Computed values

crystal, symmetry, experiment, theory, spin magnetic moment of Mn [μB]
Mn3B4, No. 71, "ordered moment 2.92 μB (orthorhombic, for Mn, 4.2 K, Mn I site)", vdW-DF2, 1.74
hexagonal lutetium manganite, No. 185, "ordered moment 3.3 μB (for Mn, 10 K, neutron powder diffraction)", r²SCANh, 3.22
chalcopyrite manganese germanium diarsenide, -, -, r²SCAN+D3, 4.05
D03 trimanganese silicide, -, "ordered moment 0.19 μB (DO3, for Mn, A,C site)", revTPSS, 2.43
Mn15Si26, I-42d, -, vdW-DF-cx, 0.00
2-manganese tetraphosphide, -, -, AM05, 0.00
Mn7SiO12, I41/acd, -, r²SCAN+rVV10, 4.09
Mn2ZnAs2, P-3m1, -, PBE+D3, 1.08